{"formula": "Al4Hf2ZrC6", "sg": "R-3m", "case": "neutral H interstitial, 52-atom cell, from the pure elements", "xc": "PET-OMAD-S (machine-learned potential)", "defect formation energy [eV]": -0.22}
{"formula": "YMnNi4", "sg": "F-43m", "xc": "PBEsol", "density of states N(E) averaged over approximately EF ± 0.4 eV [states/eV per atom]": 0.844, "spin polarisation near the Fermi level [%]": -33.69, "largest on-site spin moment [μ_B]": 3.929}
{"formula": "Y3Pd2Zn (10-10)", "sg": "P-3m1", "case": "film thickness 4.3 Å", "xc": "HISS", "work function [eV]": 2.96}
{"formula": "SrMgSi", "sg": "Pnma", "xc": "HSE12s", "theoretical smallest direct gap [eV]": 0.354}
{"formula": "LaNi3Zn2", "sg": "Cmcm", "xc": "HSE06", "density of states N(E) averaged over approximately EF ± 0.4 eV [states/eV per atom]": 0.426}
{"formula": "KCrO2 (11-20)", "sg": "P63/mmc", "case": "film thickness 7.6 Å", "xc": "r2SCAN+rVV10", "remark": "not the ground state", "largest on-site spin moment [μ_B]": 2.623}
{"formula": "Cr2GaC MAX phase", "case": "Re_Ga defect, 1 of 8 replaced", "xc": "r2SCAN", "remark": "doubtful", "density of states N(E) averaged over approximately EF ± 0.4 eV [states/eV per atom]": 0.591, "spin polarisation near the Fermi level [%]": 18.02, "M_tot per cell [μ_B]": 11.47, "largest on-site spin moment [μ_B]": 2.144}
{"formula": "Y2Rh2In", "sg": "Immm", "case": "(010) surface, 8.7 Å film", "xc": "vdW-DF3-opt1", "remark": "doubtful: it includes the strain energy of another functional's geometry", "surface energy per unit area [J m⁻²]": 1.66}
{"formula": "CsInVCl6", "sg": "P312", "case": "(11-20) surface, 6.5 Å film", "xc": "r2SCAN", "remark": "not the ground state", "electron affinity (EA) [eV]": 3.71}
{"formula": "HfAlC2", "sg": "P4/mmm", "case": "V_Hf⁰ defect, 32-atom simulation cell, with respect to the elemental phases", "xc": "r2SCAN", "defect formation energy [eV]": 8.64}
{"formula": "β′-Mg9Si5", "case": "Pb_Si defect (site 3 of 3), 1 of 10 replaced", "xc": "PBEsol", "substitutional energy [eV]": 0.29}
{"formula": "Y3Sb", "sg": "P1", "case": "H_i⁰ defect, Y-rich case, periodic cell with 32 atoms", "xc": "LDA", "remark": "doubtful: it includes the strain energy of another functional's geometry", "defect formation energy [eV]": -1.46}
{"formula": "TiGeO4 (001)", "sg": "P21/c", "case": "film thickness 7.4 Å", "xc": "PBEsol+U", "remark": "doubtful: it includes the strain energy of another functional's geometry", "surface energy per unit area [J m⁻²]": 1.46}
{"formula": "Ta4FeP", "sg": "P4/mcc", "case": "Fe_Ta⁰ defect, calculated in a cell of 24 atoms", "xc": "vdW-DF2", "density of states N(E) averaged over approximately EF ± 0.4 eV [states/eV per atom]": 0.849, "spin polarisation near the Fermi level [%]": -2.61, "M_tot per cell [μ_B]": 0.973, "largest on-site spin moment [μ_B]": 1.468}
{"formula": "Ru2CuAl3", "sg": "P4/nmm", "xc": "PBEsol", "volume [A^3/atom]": 13.1}
{"formula": "Fe6PdNi5 (010)", "sg": "Cmmm", "case": "film thickness 10.6 Å", "xc": "HSE12s", "remark": "doubtful: the cells may be in different spin or electronic states, so their differences needn't come from the stated change", "net spin moment [Bohr magnetons per atom]": 1.97}
{"formula": "Sr3VSi2O8", "sg": "P-3m1", "case": "Vac_Si⁰ defect, calculated in a cell of 42 atoms", "xc": "BEEF-vdW", "theoretical gap between the highest occupied and lowest unoccupied levels [eV]": 0.099}
{"formula": "CsNiI3", "sg": "P63/mmc", "case": "(10-10) surface, 13.7 Å film", "xc": "PBEsol+DMFT", "remark": "not the ground state", "maximum PM-phase persistent d-shell moment [μ_B]": 1.885, "largest instantaneous d-electron local moment [μ_B]": 1.918}
{"formula": "Sn5Ge7", "sg": "P3", "case": "As_Ge defect (next to 1 Ge and 3 Sn), 1 of 21 replaced", "xc": "r2SCAN", "lattice parameter a [Å]": 7.395, "c [Å]": 7.059, "average nearest-neighbor distance at the 4-coordinate dopant site [Å]": 2.629, "relative change in volume per atom [%]": 0.367}
{"formula": "Ni3Sn2", "sg": "C2/m", "case": "As_Sn defect (6-fold site), 1 of 12 replaced", "xc": "r2SCAN", "density of states N(E) averaged over approximately EF ± 0.4 eV [states/eV per atom]": 0.546}
{"formula": "Pb7SSe5Te", "sg": "Cm", "case": "neutral Se vacancy (site 2 of 5), 42-atom cell, from the pure elements", "xc": "PET-OMat-S (machine-learned potential)", "defect formation energy [eV]": 2.03}
{"formula": "SnGeS3", "sg": "P21/c", "expt.": "band gap 2.23 eV", "xc": "LDA", "theoretical largest eigenvalue gap in the neighborhood of the Fermi level [eV]": 1.307, "theoretical gap between the highest occupied and lowest unoccupied levels [eV]": 1.307}
{"formula": "TiAl2Br8", "sg": "C2/c", "case": "Si_Al defect, 1 of 8 replaced", "xc": "rVV10", "M_tot per cell [μ_B]": 7, "largest on-site spin moment [μ_B]": 1.612}
{"formula": "Ba2ZnSn", "sg": "Fm-3m", "case": "Ca substituting for Ba, 1 in 16", "xc": "HSE06", "remark": "doubtful: it includes the strain energy of another functional's geometry", "substitutional energy [eV]": 0.20}
{"formula": "Y3Pt2Ni (100)", "sg": "P21/m", "case": "film thickness 10.9 Å", "xc": "r2SCAN", "average nearest-neighbor distance ⟨dNN⟩ [Å]": 2.772, "distance between the top and bottom atomic planes of the slab [Å]": 9.821, "smallest interatomic separation [Å]": 2.647}
{"formula": "ReGaSi", "sg": "P4/nmm", "case": "(110) surface, 9.0 Å film", "xc": "PBEsol", "remark": "doubtful", "work function [eV]": 4.49}
{"formula": "ZrRhNiIn", "sg": "F-43m", "case": "Ag_In defect, 1 of 8 replaced", "xc": "r2SCAN", "density of states N(E) averaged over approximately EF ± 0.4 eV [states/eV per atom]": 0.731}
{"formula": "Ca2CdO3", "sg": "Immm", "case": "(001) surface, 20.0 Å film", "xc": "r2SCAN", "electron affinity (EA) [eV]": 1.57}
{"formula": "Mg3La2Pd2 (100)", "sg": "C2/m", "case": "film thickness 14.4 Å", "xc": "r2SCAN+SOC", "work function [eV]": 2.91}
{"formula": "Ga9TeSe5S3", "sg": "P3", "case": "far configuration", "xc": "B1WC", "remark": "doubtful: it includes the strain energy of another functional's geometry", "pair association energy (negative favors association) [eV]": -0.024}
{"formula": "Sn5Si7", "sg": "Pmm2", "case": "V_Si⁰ defect (site 4 of 7), Sn-rich case, periodic cell with 24 atoms", "xc": "rSCAN", "remark": "doubtful: it includes the strain energy of another functional's geometry", "defect formation energy [eV]": 2.62}
{"formula": "Mg2AgInSe4", "sg": "I-42m", "case": "Au substituting for Mg, 10% Au", "xc": "PBEsol", "remark": "doubtful: the moment doesn't fit the electron count, so bands are partly filled on this k-mesh", "theoretical largest eigenvalue gap in the neighborhood of the Fermi level [eV]": 0.595, "theoretical gap between the highest occupied and lowest unoccupied levels [eV]": 0.000}